Computed values

Calculations on C12H12N2Te2 (space group P-1) (at 8 GPa) with rVV10 yield a volume of 8.7 Å3/atom. Experimentally, C12H12N2Te2 (P-1) at ambient pressure has a volume of 11.63 Å³/atom (93 K, diffraction).
Calculations on Bi4O3Te3 (space group R3m) with r2SCAN+D3(BJ) yield a ΔE_f of -0.56 eV per atom.
Calculations on YCu (space group Cmcm) with r2SCAN+SOC yield a ΔE_f of -0.25 eV per atom. In experiments on YCu (Pm-3m), the formation enthalpy is -39 kJ/mol.
With vdW-DF-cx, we obtain for a sheet of GeSeTe (-0.5% biaxial strain in its plane) a DOS within ~0.2 eV of E_F of 0.672 states/eV per atom, an elastic strain energy of 0.547 meV per atom and a mean in-plane stress (σ_xx + σ_yy)/2 (negative in compression) of -0.373 N/m.
Calculations on In5Sn2 (space group C2/m) (+1.5% uniaxial strain along [100]) with DFT (r2SCAN) yield a d_max from Sn to its first coordination shell of 3.452 angstrom and a mean strain normal to the load axis of -0.475 %.
Calculations on Rh2Pd3 (space group R-3m) (at 6 GPa) with DFT (r2SCAN) yield a volume of 14.1 Å3/atom.
Calculations on Pb2ScBiSn2O9 (space group Cmmm) (on the lattice of Ba2ScBiSn2O9) with DFT (PBEsol) yield a theoretical E_g^dir of 2.043 eV.
With BEEF-vdW, we obtain for Pb2In2S3Po2 (space group P-3m1) (+0.8% biaxial strain in the (0001) plane) an elastic strain energy of 0.543 meV per atom and an average in-plane stress (tensile positive) of 0.462 GPa.
With DFT (PBEsol), we obtain for Ir2CoZn (space group C2/m) (spins parallel) a total magnetic moment per atom of 0.41 μB/atom.
Calculations on Hg3Zn2Se5 (space group Cm) (+3% uniaxial strain along [100]) with hybrid DFT (HSE06) yield a theoretical E_g^dir of 0.542 eV.
Calculations on CrNi (space group P4/mmm) with DFT (LDA) yield a total magnetic moment per atom of 0.00 μB/atom.
Calculations on MnCoNi2Al4 (space group P4/mmm) with PBEsol+SOC yield a theoretical bandgap of 0.00 eV.